[PBEsol] ScInN₂ (P4/mmm, #123), (110) facet, 9.1 Å thin film (remark: doubtful: the gap is so narrow that the bands may be crossed or inverted): calculated minimum vertical band gap = 0.615 eV
[PBE0@PBE] 1T-GeI₂, 2D form, 4-layer slab: electron affinity χ = 3.18 eV
[PBE+D3(BJ)] TaMoAs₂I₂ (Cm, #8) (remark: doubtful): N(E) within ~0.2 eV of EF = 0.384 states/eV per atom
[WC] Zn₄Se₂TeS (I4̄2m, #121), (100) facet, 11.4 Å thin film: ionisation energy = 4.68 eV
[PBEsol] ZrTiCoSi₂ (I4̄m2, #119): cell volume per atom = 15.0 Å³/atom
[LDA] orthorhombic GeSe, 2D form, 3-layer slab: ionisation energy = 4.48 eV [experiment: GeSe (orthorhombic (GeS-type, Pnma)): ionisation energy 5.47 eV (photoemission)]
[r2SCAN] Zr₂Ag, (001) thin film, ≈12 Å thick, Zr → Ti substitution at the outermost Zr sites: largest on-site spin moment = 1.425 μB
[PBEsol] Ti, (101̄0) thin film, ≈13 Å thick, Ti → Ag substitution at the outermost Ti sites: N(E) within ~0.2 eV of EF = 1.069 states/eV per atom, DOS spin polarization near EF = 22.58 %, largest on-site spin moment = 0.646 μB
[PET-OMat-S (machine-learned potential)] Pt₁₀TlInAsP (Pmm2, #25): B0 = 184 GPa
[r2SCAN] ZrTiSi₂ (P2₁/m, #11), neutral Zr vacancy defect, 32-atom host supercell, chemical potentials taken from the elemental phases (remark: doubtful: it includes the strain energy of another functional's geometry): formation energy = 3.78 eV
[PBEsol] CoCu (P6₃/mmc, #194), (101̄0) facet, 8.5 Å thin film: average distance from each atom to its closest neighbor = 2.407 Å, distance between the top and bottom atomic planes of the slab = 7.269 Å, minimum interatomic distance = 2.308 Å
[HSE06@PBE] In₂SeS (Cm, #8), 2D form, 3-layer slab: electron affinity χ = 3.69 eV
[r2SCAN] WMoTe₄, 2D form: ionisation energy = 4.95 eV
[LDA] GeSi₂N₄ (R3m, #160): cell volume per atom = 8.7 Å³/atom
[PBE] Ni₂AuAg (C2/m, #12), (010) facet, 8.3 Å thin film: work function φ = 4.48 eV
[PBEsol] Ge₃N₄ (I4̄3d, #220), Ge-site Bi, Bi doping level: 16.7%: cell parameter a = 7.041 Å, average distance from the impurity site to the 4 nearest atoms = 2.131 Å, change in average atomic volume = 9.191 %
[r2SCAN] Ba5Al5Pb (P-6m2), La substituting for Ba (5-fold site), 1 in 15: cell parameter a = 6.051 Å, c = 11.17 Å, average distance from the impurity site to the 5 nearest atoms = 3.404 Å, change in average atomic volume = -1.855 %
[LDA] SnGeSi₂O₈ (Pm, #6): conduction-band effective mass = 0.34 mₑ
[r²SCAN+rVV10] O3-NaCoO2 (R-3m): calculated minimum vertical band gap = 1.879 eV
[MACE-MPA-0 (machine-learned potential)] TaWS₂Se₂ (P3m1, #156), S-site P (next to 3 Ta), 1/8 substitution (remark: doubtful: it includes the strain energy of another functional's geometry): substitutional energy = 1.59 eV
[PBE+D3(BJ)] fcc Ca (Fm-3m), (110) surface, 9.8 Å film: E_surf = 0.67 J m-2
[PBEsol] YNbO4 (P2/c), (001) surface, 10.5 Å film: electron affinity χ = 3.72 eV
[r2SCAN] WMo₃S₈ (P6̄m2, #187), neutral W self-interstitial, cell size N_atoms = 48 (remark: doubtful: the moment doesn't fit the electron count, so bands are partly filled on this k-mesh): total spin magnetic moment of the cell = 1.5 μB, largest on-site spin moment = 1.173 μB
[PET-MAD-S 1.6+D3(BJ) (machine-learned potential)] MgZn3F8 (Immm): GH = 45.10 GPa, Hill Young's modulus EH = 119.4 GPa, highest Γ-point phonon frequency of the simulation cell = 530.1 cm-1, enthalpy of mixing ΔH_mix from the P42/mnm end members ZnF₂ and MgF₂ = 3.620 meV per atom
[PBE] Al6P3As2Sb (C2) (remark: doubtful): relative permittivity εr (electronic contribution, averaged over directions) = 9.224, static refractive index n(0) averaged over directions = 3.037
[LDA] L12 Pd3Sn (Pm-3m), (111) surface, 13.8 Å film: work function φ = 5.17 eV
[MS2] monoclinic InNbO₄, Nb-site W, 1/4 substitution: total spin magnetic moment of the cell = 1 μB, largest on-site spin moment = 0.593 μB
[r2SCAN] GeSb₂Te₄, neutral Ge vacancy defect in a sheet, cell size N_atoms = 28: height difference Δz between the highest and lowest atoms = 11.04 Å, average outward relaxation of the first-neighbor shell around the defect = -0.143 Å, largest displacement of a host atom = 0.257 Å
[PBEsol] MoSi₂, (100) thin film, ≈8 Å thick, Mo → Nb substitution at the outermost Mo sites: N(E) within ~0.2 eV of EF = 0.570 states/eV per atom, DOS spin polarization near EF = -6.61 %, largest on-site spin moment = 0.189 μB
[PET-OMat-S (machine-learned potential)] fcc Ba, (111) facet, 3.6 Å thin film: E_surf = 0.30 J m-2
[LDA] HfNiGeSi (Pmn21) (remark: doubtful: it includes the strain energy of another functional's geometry): ΔEf = -0.51 eV/atom
[r2SCAN] body-centered cubic Mo, substitutional W, W doping level: 3.12%: cell parameter a = 3.151 Å, average distance from the impurity site to the 8 nearest atoms = 2.731 Å, change in average atomic volume = 0.007 %